{"compound": "wurtzite CdS", "space_group": "P63mc", "observed": "volume = 25.12 Å³/atom (diffraction)", "method": "PBE0", "volume [Å³/atom]": 25.5}
{"compound": "LaCoIr", "space_group": "Imma", "method": "r2SCAN", "volume [Å³/atom]": 17.4}
{"compound": "Tl2InBr4Cl", "space_group": "I4mm", "method": "PBEsol", "volume [Å³/atom]": 34.8}
{"compound": "BAsH5Br", "space_group": "Cmc21", "method": "r2SCAN+D3(BJ)", "volume [Å³/atom]": 14.6}
{"compound": "Ga2TaSbO8", "space_group": "Cmmm", "system": "at 6 GPa", "method": "PET-OMat-S (machine-learned potential)", "volume [Å³/atom]": 10.9}
{"compound": "CaPdO3", "space_group": "P63/mmc", "method": "PBEsol", "volume [Å³/atom]": 12.6}
{"compound": "CdCoF5", "space_group": "Immm", "system": "no spin", "method": "PBEsol", "volume [Å³/atom]": 13.3}
{"compound": "Co3CuAl2", "space_group": "P3m1", "method": "EAM (force field)", "remark": "doubtful: it relaxed to a cell whose proportions differ from the given one's by over 8%", "volume [Å³/atom]": 12.9}
{"compound": "MgAuSb", "space_group": "F-43m", "system": "-1% biaxial strain in the (001) plane", "method": "PBEsol", "volume [Å³/atom]": 22.2}
{"compound": "TaVMn", "space_group": "Imma", "method": "SevenNet-l3i5 (machine-learned potential)", "volume [Å³/atom]": 14.3}
{"compound": "Zn2HgTe3", "space_group": "P1", "system": "-2.4% uniaxial strain along [001]", "method": "HSE06", "volume [Å³/atom]": 27.7}
{"compound": "Ga2AlP3", "space_group": "Cm", "system": "at 3 GPa", "method": "r2SCAN", "volume [Å³/atom]": 19.7}
{"compound": "Y3Si7", "space_group": "Cmmm", "method": "PET-MAD-S 1.6 (machine-learned potential)", "volume [Å³/atom]": 19.0}
{"compound": "scheelite SrWO4", "system": "-1.5% uniaxial strain along [110]", "method": "r2SCAN", "volume [Å³/atom]": 14.7}
{"compound": "PbTaNO2", "space_group": "P4/mmm", "method": "CHGNet 0.3.0 (machine-learned potential)", "volume [Å³/atom]": 13.6}
{"compound": "PdNi6Ag3Sn2", "space_group": "P-3m1", "method": "SevenNet-0 (machine-learned potential)", "volume [Å³/atom]": 14.3}
{"compound": "In2Te", "space_group": "Fmm2", "method": "PBEsol", "volume [Å³/atom]": 29.4}
{"compound": "CaHgSn", "space_group": "P63/mmc", "method": "HSE06", "remark": "doubtful: it relaxed to a cell whose proportions differ from the given one's by over 8%", "volume [Å³/atom]": 27.5}
{"compound": "BaCu2InSe3S", "space_group": "Cm", "method": "PBEsol", "volume [Å³/atom]": 23.7}
{"compound": "AgAlSe2O8", "space_group": "C2/m", "system": "at 2 GPa", "method": "HSE06", "volume [Å³/atom]": 12.8}
{"compound": "InCoS2", "space_group": "R-3m", "method": "PBEsol", "volume [Å³/atom]": 18.2}
{"compound": "ordered Hg0.75Zn0.25Te", "space_group": "Pmm2", "method": "MACE-MPA-0 (machine-learned potential)", "volume [Å³/atom]": 35.1}
{"compound": "TiAu4", "space_group": "I4/m", "method": "EAM (force field)", "volume [Å³/atom]": 17.4}
{"compound": "Cu9In2Ge", "space_group": "P4/mmm", "method": "PBEsol", "volume [Å³/atom]": 13.2}